Calculated properties

Q: What does PBE give for Mo₃Ti₃C₂N₄ in P3̄m1, no. 164 (+1.2% shear strain between [11-20] and [1-100])?
A: The calculated energy gap is 0.00 eV.

Task: estimate the PBEsol result for Ta₂ZrHfSi₄ in Pmmm, no. 47.
Answer: density 9.452 g/cm3, average nearest-neighbor distance ⟨d_NN⟩ 2.624 Å, unit-cell edge length a 3.692 Å, lattice constant b 4.667 Å, lattice parameter c 7.585 Å and average of the 12 shortest interatomic distances from the Ta site 2.849 Å

Task: estimate the MS2 result for AlW₂C in P6₃/mmc, no. 194.
Answer: density of electronic states g(E) within roughly 0.2 eV on either side of the Fermi level 0.676 states/eV per atom

Task: estimate the LDA result for InCuF₂Cl₂ in P4mm, no. 99.
Answer: density of electronic states g(E) within roughly 0.2 eV on either side of the Fermi level 0.213 states/eV per atom

Task: estimate the GFN1-xTB (tight binding) result for ordered Ge₀.₇₅Si₀.₂₅ in R3̄m, no. 166 (+0.5% biaxial strain in the (0001) plane).
Answer: calculated energy gap 0.17 eV

Q: What does revPBE give for GeVCSn in Pmm2, no. 25?
A: The atomic volume is 19.5 Å³ per atom.

Q: What does SevenNet-0 (machine-learned potential) give for InSc₂AlN₄ in P4/mmm, no. 123?
A: The second-order elastic constant C44 is 117.6 GPa.

Task: estimate the PBE+D3 result for Bi₃In₅ in R3m, no. 160 (on the lattice of Bi3Sb5).
Answer: density of electronic states g(E) within roughly 0.2 eV on either side of the Fermi level 0.550 states/eV per atom

Q: What does PBE+U give for SrTmCrO4 in P21/c?
A: The unit-cell edge length a is 8.493 Å, the lattice constant b is 5.694 Å, the lattice parameter c is 7.820 Å and the β (conventional cell) is 103.7 degrees.

Q: What does PBE give for Cd₂Ca in I4/mmm, no. 139?
A: The lowest ω_opt(Γ) (< 0 if imaginary) is 88.62 1/cm.

Q: What does r2SCAN give for Ni₂MgCs₃F₉ in P6₃/mmc, no. 194?
A: The net magnetization is 0.27 μB per atom.

Q: What does PET-OMat-S (machine-learned potential) give for AlAuTe₂ in P3̄m1, no. 164?
A: The atomic volume is 25.0 Å³ per atom.

Task: estimate the PBE result for ordered Mg₀.₅Zn₀.₅O in P4̄m2, no. 115.
Answer: calculated direct gap E_g,dir 1.889 eV
In experiments on Mg0.5Zn0.5O (alloy, P63mc), the band gap is 4.5 eV (film).

Q: What does PBEsol give for KSrCO3F in P-6m2 (+1.5% uniaxial strain along [0001], other dimensions held)?
A: The calculated direct gap E_g,dir is 4.107 eV.
As measured, unstrained KSrCO3F (P-6m2) has an optical gap of 6.36 eV (single crystal, UV transmission cut-off wavelength).

Task: estimate the PET-OMat-S (machine-learned potential) result for Mg2AsI in P3m1.
Answer: modulus of rigidity (Hill average) 14.78 GPa, Young's modulus (Voigt–Reuss–Hill average) 39.29 GPa, second-order elastic constant C11 76.68 GPa, second-order elastic constant C12 20.99 GPa, second-order elastic constant C13 18.35 GPa and second-order elastic constant C33 76.16 GPa

Q: What does PBE+D3 give for HgZn2SeTe2 in P3m1?
A: The atomic volume is 28.4 Å³ per atom.

Task: estimate the GFN1-xTB (tight binding) result for 2H graphite (C) (+1% biaxial strain in the (0001) plane).
Answer: atomic volume 8.7 Å³ per atom
When unstrained C (P63/mmc) is measured, the volume is 8.82 Å³/atom (diffraction).

Task: estimate the r2SCAN result for CrTi₃N₄ in C2/m, no. 12.
Answer: net magnetization 0.17 μB per atom

Q: What does PBE give for NaO in Immm, no. 71 (-3.6% biaxial strain in the (010) plane)?
A: The lowest ω_opt(Γ) (< 0 if imaginary) is 209.4 1/cm, the average high-frequency dielectric constant is 2.400 and the direction-averaged n(0) is 1.549.

Task: estimate the rev-vdW-DF2 result for NbFeSn₂O₆ in Pmm2, no. 25 (-1.6% uniaxial strain along [010]).
Answer: largest local magnetic moment (spin contribution) 3.875 μ_B, strain energy per atom 1.201 meV/atom and axial stress under uniaxial loading (tensile positive) -1.700 GPa

Task: estimate the MACE-MPA-0 (machine-learned potential) result for SnNbSr₂O₆ in P4/mmm, no. 123.
Answer: modulus of rigidity (Hill average) 70.49 GPa, Young's modulus (Voigt–Reuss–Hill average) 179.2 GPa, second-order elastic constant C11 260.7 GPa, second-order elastic constant C12 61.09 GPa, second-order elastic constant C13 66.99 GPa and second-order elastic constant C33 262.2 GPa

Task: estimate the SevenNet-l3i5+D3(BJ) (machine-learned potential) result for HgZnSeTe in R3m.
Answer: modulus of rigidity (Hill average) 13.71 GPa, Young's modulus (Voigt–Reuss–Hill average) 37.56 GPa, second-order elastic constant C11 71.35 GPa, second-order elastic constant C12 39.30 GPa, second-order elastic constant C13 32.50 GPa and second-order elastic constant C33 81.38 GPa

Task: estimate the PBEsol result for ordered Sc₀.₅Ga₀.₅N in C2, no. 5 (remark: doubtful: it includes the strain energy of another functional's geometry).
Answer: formation energy from the elements -1.08 eV/atom

Q: What does SCAN give for ZrHfPb₂O₆ in Fm3̄m, no. 225 (remark: doubtful)?
A: The hole effective mass (harmonic mean over directions) is 1.565 m_e.